{"compound": "NdNi2Sn2", "space_group": "P4/nmm", "method": "r²SCAN", "volume per atom [Å³/atom]": 19.7, "expt.": "NdNi2Sn2 (I4/mmm): volume 19.69 Å³/atom (diffraction)"}